Computed values

| compound | space group | case | method | remark | result | measured |
|---|---|---|---|---|---|---|
| ordered Ga<sub>0.25</sub>Al<sub>0.75</sub>P<sub>0.5</sub>Sb<sub>0.5</sub> | Cm, monoclinic | +1% isotropic strain within the (001) plane | DFT-PBEsol | doubtful: the gap is so narrow that the bands may be inverted | effective mass of electrons 0.33 m0 | - |
| PbSi<sub>6</sub>C<sub>3</sub>Ge<sub>4</sub> | Imm2, orthorhombic | - | DFT-PBEsol | - | average volume per atom 17.4 Å^3/atom | - |
| BiO<sub>2</sub> | P4<sub>2</sub>/mnm, tetragonal | relaxed from Imma | optB88-vdW | - | average volume per atom 16.4 Å^3/atom | BiO2 (P21/m): volume = 23.80 Å³/atom (298 K, diffraction) |
| α-quartz GeO<sub>2</sub> | - | - | MN12-SX | - | effective mass of electrons 0.44 m0 | - |
| BaCr2O5 | Pmmn | - | HISS | - | total magnetic moment per atom 0.00 Bohr magnetons per atom | - |
| ordered Ti<sub>1.5</sub>Hf<sub>1.5</sub>C<sub>2</sub> | P3m1, trigonal | in the Ti<sub>3</sub>V<sub>3</sub>C<sub>4</sub> lattice | HSE03 | - | computed band gap 0.00 eV | - |
| rhombohedral RbK2Cu3As2 | R-3m | - | PET-MAD-S 1.6 (machine-learned potential) | - | heat of formation -0.40 eV atom⁻¹ | - |
| Sr<sub>2</sub>Ca<sub>2</sub>Bi<sub>2</sub>Se | I4/mmm, tetragonal | - | r²SCAN+rVV10 | - | average volume per atom 35.5 Å^3/atom | - |
| Pd<sub>2</sub>AsTe | P-6m2, hexagonal | - | WC | - | density of electronic states g(E) within roughly 0.2 eV on either side of the Fermi level 0.532 states/eV per atom; avg. Fermi velocity v<sub>F</sub> 5.841 10⁵ m/s | - |
| La<sub>4</sub>Ti<sub>3</sub>O<sub>12</sub> | R-3, rhombohedral | +0.8% isotropic strain within the (0001) plane | DFT-r2SCAN | - | harmonic mean of the directional hole effective masses 1.287 m0; energy difference ΔE with respect to the unstrained lattice 1.528 meV per atom; average in-plane stress (tensile positive) 2.758 GPa | - |
| NpSn<sub>3</sub> | P4/mmm, tetragonal | - | DFT-PBEsol | - | density 10.33 g/cm^3; average nearest-neighbor distance 3.224 Å; lattice parameter a 4.586 Å; cell parameter along the c axis 4.534 Å; mean bond length between the Sn site and its 12 nearest neighbours 3.230 Å | - |
| FeB<sub>2</sub> | P6/mmm, hexagonal | - | MACE-MPA-0 (machine-learned potential) | without LO-TO splitting | ω<sub>max</sub>(Γ) 913 cm^-1 | - |
| Sr<sub>2</sub>Zn<sub>7</sub>Al | P-4m2, tetragonal | - | PBEsol+SOC | - | computed band gap 0.00 eV | - |
| Sr<sub>3</sub>PbS<sub>4</sub> | P4/mmm, tetragonal | in the Sr<sub>3</sub>CaS<sub>4</sub> lattice | PET-OMat-S+D3(BJ) (machine-learned potential) | - | G<sub>Hill</sub> 34.29 GPa; Young's modulus E in the Hill approximation 86.56 GPa; elastic stiffness c11 103.7 GPa; elastic stiffness c12 59.07 GPa; elastic stiffness c13 17.65 GPa; elastic stiffness c33 150.1 GPa | - |
| Rb<sub>2</sub>CdTiO<sub>4</sub> | I-4, tetragonal | - | DFT-PBEsol | - | heat of formation -2.08 eV atom⁻¹ | - |
| MgLaCo<sub>2</sub>Sb<sub>2</sub> | P-3m1, trigonal | - | DFT-PBEsol | - | bulk modulus B<sub>0</sub> 98 GPa | - |
| Tl2PuCl6 | P-3m1 | - | PET-OMat-S (machine-learned potential) | - | average volume per atom 33.6 Å^3/atom | - |
| Zr<sub>2</sub>SiC | P6<sub>3</sub>/mmc, hexagonal | - | DFT-r2SCAN | - | average volume per atom 16.2 Å^3/atom | - |
| ordered Sr<sub>0.5</sub>Ca<sub>0.5</sub>SnO<sub>3</sub> | Pmn2<sub>1</sub>, orthorhombic | - | DFT-PBEsol | - | effective mass of electrons 0.40 m0 | - |
| LaWO<sub>4</sub> | I4<sub>1</sub>/a, tetragonal | - | DFT-PBEsol | doubtful: the average over energy may be far from the value at the Fermi level itself, and can even change the other way | density of electronic states g(E) within roughly 0.4 eV on either side of the Fermi level 0.563 states/eV per atom | - |
| C<sub>6</sub>N<sub>4</sub> | Pm-3m, cubic | - | r²SCAN+D3(BJ) | - | heat of formation 0.32 eV atom⁻¹ | - |
| MgIn<sub>2</sub>SnN<sub>4</sub> | I-42m, tetragonal | - | DFT-r2SCAN | - | elastic stiffness c13 117.0 GPa; elastic stiffness c33 179.1 GPa; elastic stiffness c44 93.23 GPa; Poisson's ratio (Voigt–Reuss–Hill average) 0.309; polycrystalline longitudinal elastic wave velocity v<sub>l</sub> 5.997 km s⁻¹; transverse wave speed c<sub>T</sub> in a polycrystalline solid 3.152 km s⁻¹ | - |
| Ta<sub>3</sub>V<sub>7</sub>FeAl | P3m1, trigonal | - | SevenNet-0 (machine-learned potential) | - | elastic stiffness c44 41.91 GPa; Poisson's ratio (Voigt–Reuss–Hill average) 0.407; polycrystalline longitudinal elastic wave velocity v<sub>l</sub> 5.388 km s⁻¹; transverse wave speed c<sub>T</sub> in a polycrystalline solid 2.134 km s⁻¹; Debye temperature (elastic) 293.6 K | - |
| Sn<sub>2</sub>PtS<sub>3</sub>Se<sub>3</sub> | P3m1, trigonal | (0001)-plane biaxial strain: +1.6%, cell clamped out of plane | SCAN0 | - | computed minimum direct band gap 2.744 eV | - |
| Fe<sub>2</sub>Co<sub>2</sub>Al | R-3m, rhombohedral | - | DFT (LDA) | - | elastic stiffness c13 103.7 GPa; elastic stiffness c33 419.7 GPa; elastic stiffness c44 91.54 GPa; maximum atom-resolved spin moment 2.315 μB; magnetocrystalline anisotropy K per atom (K > 0 for an easy axis) 0.095 meV per atom; magnetocrystalline anisotropy energy density (positive for an easy axis) 1.413 MJ/m³ | - |
| In<sub>3</sub>Ga<sub>2</sub>AlP<sub>6</sub> | Pm, monoclinic | - | PET-OMat-S (machine-learned potential) | - | lowest zone-centre optic mode frequency (negative when imaginary) 54.37 cm^-1 | - |
| Ca<sub>3</sub>NiMnO<sub>6</sub> | R-3c, rhombohedral | (11-20)-plane biaxial strain: -3.6%, cell clamped out of plane | DFT-HSE06 | not the ground state | total magnetic moment per atom 0.45 Bohr magnetons per atom | - |
| Sr2Zr3O8 | C2/m | at 8 GPa | DFT-HSE06 | - | computed minimum direct band gap 5.806 eV; harmonic mean of the directional hole effective masses 1.936 m0 | - |
| Mg<sub>2</sub>MoInO<sub>6</sub> | R3, rhombohedral | (0001)-plane biaxial strain: +2%, cell clamped out of plane | MS1 | - | total magnetic moment per atom 0.10 Bohr magnetons per atom | - |
| Al<sub>4</sub>Bi<sub>3</sub>Sb | I4mm, tetragonal | - | DFT-HSE06 | doubtful: it relaxed to a cell whose proportions differ from the given one's by over 8% | density of electronic states g(E) within roughly 0.2 eV on either side of the Fermi level 0.110 states/eV per atom | - |
| Zr<sub>6</sub>CN<sub>4</sub>O | C2, monoclinic | -3% isotropic strain within the (001) plane | DFT-HSE06 | - | density of electronic states g(E) within roughly 0.4 eV on either side of the Fermi level 0.240 states/eV per atom; energy difference ΔE with respect to the unstrained lattice 33.56 meV per atom; average in-plane stress (tensile positive) -15.09 GPa | - |
| BaZn<sub>2</sub>O<sub>3</sub> | Cmmm, orthorhombic | - | PET-OMat-S (machine-learned potential) | - | lowest zone-centre optic mode frequency (negative when imaginary) 31.10 cm^-1 | - |